We ran PBEsol on Na<sub>3</sub>AsSe<sub>3</sub> (R3c, rhombohedral) and found that its calculated largest spacing between adjacent energy levels near the Fermi level is 1.656 eV and its calculated E<sub>gap</sub> (HOMO-LUMO) is 1.656 eV.
We ran DD-RSH-CAM on the point defect Va<sub>Cu</sub><sup>0</sup> in CuK<sub>2</sub>P (Cmcm, orthorhombic) (32-atom cell) and found that its calculated largest spacing between adjacent energy levels near the Fermi level is 0.826 eV, its calculated E<sub>gap</sub> (HOMO-LUMO) is 0.366 eV, its net spin magnetisation per cell is 1 μ_B and its maximum site-projected spin moment is 0.204 μ_B.
In the lab, AgAlO2 (Pna21) shows a band gap of 2.95 eV (powder). When 2H delafossite silver aluminum oxide is calculated with DD-RSH-CAM+SOC, the calculated largest spacing between adjacent energy levels near the Fermi level is 3.666 eV and the calculated E<sub>gap</sub> (HOMO-LUMO) is 3.666 eV.
When YRhZn4 (F-43m) is calculated with HSE06, the calculated largest spacing between adjacent energy levels near the Fermi level is 0.490 eV and the calculated E<sub>gap</sub> (HOMO-LUMO) is 0.490 eV.
We ran LC-ωPBE on the point defect Ag<sub>i</sub><sup>0</sup> in RuAgKF<sub>6</sub> (P312, trigonal) (27-atom cell) (remark: doubtful) and found that its calculated largest spacing between adjacent energy levels near the Fermi level is 3.543 eV.
We ran HSE06 on the point defect Bi<sub>Te</sub> in CdCu<sub>2</sub>SiS<sub>2</sub>Te<sub>2</sub> (Fmm2, orthorhombic) (1 in 8) and found that its calculated largest spacing between adjacent energy levels near the Fermi level is 0.434 eV and its calculated E<sub>gap</sub> (HOMO-LUMO) is 0.000 eV.
As measured, Ag2V4O11 (C2/m) has a band gap of 2.0 eV (nanostructure, diffuse reflectance). We ran HSE06 on the point defect Ta<sub>V</sub> (site 2 of 2) in silver vanadium oxide (P-1, triclinic) (1 in 8) (remark: doubtful: the cells may differ in a second way, such as a distortion that only some of them made, so their differences needn't come from the stated change) and found that its calculated largest spacing between adjacent energy levels near the Fermi level is 2.755 eV and its calculated E<sub>gap</sub> (HOMO-LUMO) is 2.755 eV.
When the point defect H<sub>i</sub><sup>0</sup> in Sc<sub>2</sub>Ge<sub>2</sub>Se<sub>5</sub> (Cm, monoclinic) (36-atom cell) is calculated with HSE06, the calculated largest spacing between adjacent energy levels near the Fermi level is 1.207 eV and the calculated E<sub>gap</sub> (HOMO-LUMO) is 0.000 eV.
When the point defect Br<sub>I</sub> in Li<sub>3</sub>ClI<sub>2</sub> (Imm2, orthorhombic) (1 in 10) is calculated with PBE0, the calculated largest spacing between adjacent energy levels near the Fermi level is 5.882 eV and the calculated E<sub>gap</sub> (HOMO-LUMO) is 5.882 eV.
Experimentally, undoped CaF2 (Fm-3m) has a band gap of 12.5 eV. When the point defect Rh<sub>Ca</sub> in calcium fluoride (Pnma, orthorhombic) (1 in 8) is calculated with HISS, the calculated largest spacing between adjacent energy levels near the Fermi level is 5.279 eV, the calculated E<sub>gap</sub> (HOMO-LUMO) is 5.279 eV, the net spin magnetisation per cell is 3 μ_B and the maximum site-projected spin moment is 2.468 μ_B.
Experimentally, WSi2 (hexagonal, P6222) has a band gap of 0.4 eV (film, thermal gap from intrinsic region above 800 K, metastable phase, sheet resistivity vs temperature). We ran HSE06 on Sn substituting for Si in hexagonal WSi2 (P6222) (2.78% Sn) and found that its calculated largest spacing between adjacent energy levels near the Fermi level is 0.384 eV and its calculated E<sub>gap</sub> (HOMO-LUMO) is 0.384 eV.
When SnSi<sub>5</sub>C<sub>6</sub> (R3, rhombohedral) is calculated with SCAN, the calculated largest spacing between adjacent energy levels near the Fermi level is 2.728 eV and the calculated E<sub>gap</sub> (HOMO-LUMO) is 2.728 eV.
We ran r2SCAN on the point defect Li<sub>Zn</sub> (site 1 of 2) in Zn<sub>3</sub>Cd<sub>2</sub>Se<sub>5</sub> (Cm, monoclinic) (1 in 9) and found that its calculated largest spacing between adjacent energy levels near the Fermi level is 1.547 eV and its calculated E<sub>gap</sub> (HOMO-LUMO) is 0.000 eV.
As measured, Ga2AlN3 (alloy, P63mc) has a band gap of 4.09 eV (film, photoluminescence peak). We ran HISS on Ga2AlN3 (C2221) and found that its calculated largest spacing between adjacent energy levels near the Fermi level is 4.707 eV and its calculated E<sub>gap</sub> (HOMO-LUMO) is 4.707 eV.
We ran N12-SX on the point defect Te<sub>Se</sub> (site 1 of 3) in Ge<sub>2</sub>SSe<sub>3</sub> (Cm, monoclinic) (1 in 18) and found that its calculated largest spacing between adjacent energy levels near the Fermi level is 1.956 eV and its calculated E<sub>gap</sub> (HOMO-LUMO) is 1.956 eV.
Measurements on BiFeO3 (R3c) find an ordered moment of 4.11 μB (rhombohedrally distorted perovskite, single crystal, for Fe). We ran HISS on rhombohedral BFO and found that its calculated largest spacing between adjacent energy levels near the Fermi level is 4.325 eV, its calculated E<sub>gap</sub> (HOMO-LUMO) is 4.325 eV and its maximum site-projected spin moment is 4.137 μ_B.
We ran HSE06 on CuIrGeS4 (Imma) and found that its calculated largest spacing between adjacent energy levels near the Fermi level is 1.367 eV and its calculated E<sub>gap</sub> (HOMO-LUMO) is 1.367 eV.
We ran r2SCAN+D3(BJ)-ATM on the point defect As<sub>Se</sub> in Cd<sub>2</sub>SeTe (Pmc2<sub>1</sub>, orthorhombic) (1 in 8) and found that its calculated largest spacing between adjacent energy levels near the Fermi level is 0.938 eV and its calculated E<sub>gap</sub> (HOMO-LUMO) is 0.000 eV.
When O substituting for S (site 4 of 7) in In8SeS7 (Pm) (1 in 14) is calculated with HSE06, the calculated largest spacing between adjacent energy levels near the Fermi level is 2.178 eV and the calculated E<sub>gap</sub> (HOMO-LUMO) is 2.178 eV.
Experimentally, undoped CuScO2 (3-layer polytype, R-3m) has an optical gap of 3.88 eV (powder, UV-vis absorption spectra). When the point defect Al<sub>Sc</sub> in delafossite CuScO<sub>2</sub> (R-3m, rhombohedral) (1 in 7) is calculated with DD-RSH-CAM, the calculated largest spacing between adjacent energy levels near the Fermi level is 4.686 eV and the calculated E<sub>gap</sub> (HOMO-LUMO) is 4.686 eV.
As measured, HfTiO4 (orthorhombic, Pbcn) has an optical gap of 3.42 eV (film, as deposited, indirect allowed transition, XPS Hf:Ti 0.48:0.52, optical absorption). When hafnium titanate (Pnc2, orthorhombic) is calculated with HSE06, the calculated largest spacing between adjacent energy levels near the Fermi level is 4.909 eV and the calculated E<sub>gap</sub> (HOMO-LUMO) is 4.909 eV.
Measurements on undoped AgInSe2 (chalcopyrite, I-42d) find a band gap of 1.2 eV (298 K). When Pb substituting for Ag in AgInSe2 (R-3m) (14.3% Pb) is calculated with HSE06, the calculated largest spacing between adjacent energy levels near the Fermi level is 0.876 eV and the calculated E<sub>gap</sub> (HOMO-LUMO) is 0.000 eV.
We ran HSE06 on the point defect Va<sub>O</sub><sup>0</sup> (site 2 of 2) in SnK<sub>2</sub>TeO<sub>6</sub> (R3, rhombohedral) (30-atom cell) and found that its calculated largest spacing between adjacent energy levels near the Fermi level is 3.254 eV and its calculated E<sub>gap</sub> (HOMO-LUMO) is 3.254 eV.
When the point defect Cd<sub>Al</sub> in AlRbC<sub>2</sub>O<sub>6</sub> (R-3, rhombohedral) (1 in 4) is calculated with DD-RSH-CAM, the calculated largest spacing between adjacent energy levels near the Fermi level is 7.633 eV, the calculated E<sub>gap</sub> (HOMO-LUMO) is 0.000 eV, the net spin magnetisation per cell is 1 μ_B and the maximum site-projected spin moment is 0.096 μ_B.